Computed values

At the PBEsol level, Ga$_{4}$Mn in Im-3m (+3.6% biaxial strain in the (001) plane) shows a V/N of 17.7 A^3/atom.
At the PET-OMAD-S (machine-learned potential) level, GaCuBTe$_{4}$ in I-4 shows a V/N of 25.1 A^3/atom.
At the PET-OMAD-S (machine-learned potential) level, In$_{2}$Cu$_{2}$SSe$_{3}$ in C2 shows a V/N of 23.2 A^3/atom.
At the PET-OMat-S+D3(BJ) (machine-learned potential) level, NbAgO$_{3}$ in C2/m shows a V/N of 16.1 A^3/atom. When NbAgO3 (Pbcm) is measured, the volume is 12.15 Å³/atom (292 K, diffraction).